r²SCAN predicts that La2PSe in P4/mmm, tetragonal (fixed La2AsSe cell) has an average DOS within approximately ±0.2 eV of the Fermi level of 0.395 states/eV per atom, an average electron speed at the Fermi level of 6.607 10⁵ m/s, an isotropically averaged Drude plasma energy of 4.068 eV, an in-plane Drude plasma frequency of 4.060 eV, a c-axis Drude plasma frequency of 4.083 eV and a product of resistivity and electron mean free path, averaged over directions of 20.86 10⁻¹⁶ Ω m².
GGA-PBEsol gives La4CS2 in Cmmm, orthorhombic an atomic volume of 26.8 Å³/atom.
GGA-PBEsol predicts that BaSr2Bi2 in P-3m1, trigonal (remark: without LO-TO splitting) has a highest phonon wavenumber at q = 0 (without LO–TO splitting) of 118 cm⁻¹.
GGA-PBEsol gives GaAl3Sb4 in P3m1 an atomic volume of 29.0 Å³/atom.
HISS+SOC gives Pd7Cd in Fm-3m, cubic an atomic volume of 15.4 Å³/atom.
r2SCAN+D3(BJ) predicts that Na3BrI2 in I4/mmm, tetragonal has an orientationally averaged electronic relative permittivity ε_r,∞ of 3.021, a polarization-averaged long-wavelength refractive index of 1.738 and a signed birefringence (n_ε − n_ω) of -0.007.
GGA-PBEsol predicts that ditantalum pentoxide in Pmmn, orthorhombic ((001) in-plane biaxial strain of -1%) has an atomic volume of 13.6 Å³/atom. In the lab, unstrained Ta2O5 (Pmmm) shows a volume of 12.73 Å³/atom (diffraction).
r2SCAN+D3(BJ) gives InSnS3 in P-31m, trigonal an atomic volume of 24.6 Å³/atom.